Computed values

Within r²SCAN, wurtzite tin carbide [P6<sub>3</sub>mc] (remark: doubtful: it includes the strain energy of another functional's geometry) is found to have a formation energy of 0.69 eV/atom. Within LDA, orthorhombic Ge1 Hf1 Si1 [Fdd2] (remark: doubtful: it includes the strain energy of another functional's geometry) is found to have a formation energy of -0.54 eV/atom. Within LDA, In4TeSe2S [P3m1] (remark: doubtful: it includes the strain energy of another functional's geometry) is found to have a formation energy of -0.43 eV/atom. Within r²SCAN, ThNi5 [P6/mmm] (remark: doubtful: it includes the strain energy of another functional's geometry) is found to have a formation energy of -0.36 eV/atom. Measurements on ThNi5 (P6/mmm) find a formation enthalpy of -208.8 kJ/mol (high-temperature direct synthesis calorimetry). trigonal Cl1 Sb1 Si1 [P3m1] was studied in rev-vdW-DF2, where its formation energy equals -0.03 eV/atom. rhombohedral ordered Sn<sub>0.8</sub>Ge<sub>0.2</sub>S<sub>0.2</sub>Te<sub>0.8</sub> [R3m] was studied in r²SCAN (remark: doubtful: it includes the strain energy of another functional's geometry), where its formation energy equals -0.22 eV/atom. Within LDA, Ge4SSe2Te [Pm] is found to have a formation energy of -0.17 eV/atom. Within GGA-PBE, orthorhombic Cr3 Pt5 Ta4 [Amm2] is found to have a formation energy of -0.31 eV/atom. monoclinic Ga2 In2 O8 Si1 [C2/m] was studied in SevenNet-0 (machine-learned potential), where its formation energy equals -1.91 eV/atom. Within MACE-MPA-0 (machine-learned potential), rhombohedral ordered InTe<sub>0.5</sub>S<sub>0.5</sub> [R-3m] is found to have a formation energy of -0.33 eV/atom. trigonal ordered MgS<sub>0.875</sub>Se<sub>0.125</sub> [P3m1] was studied in PBE+D3 (remark: doubtful: it includes the strain energy of another functional's geometry), where its formation energy equals -1.47 eV/atom. alpha-quartz silica [P3<sub>2</sub>21] was studied in SevenNet-0+D3(BJ) (machine-learned potential), where its formation energy equals -2.87 eV/atom. Experiment gives it a formation enthalpy of -910.94 kJ/mol (alpha, 298 K). Within MACE-MPA-0 (machine-learned potential), trigonal Co3 Ni4 Si4 [P3m1] is found to have a formation energy of -0.44 eV/atom. LuCoMnO4 [R3m] was studied in WC (remark: doubtful: it includes the strain energy of another functional's geometry), where its formation energy equals -2.14 eV/atom. Within LDA, orthorhombic C1 N2 Ta2 V1 [Amm2] is found to have a formation energy of -1.10 eV/atom. Within r2SCAN+rVV10, monoclinic As1 Au1 O7 P2 [C2] (remark: doubtful: it includes the strain energy of another functional's geometry) is found to have a formation energy of -1.65 eV/atom.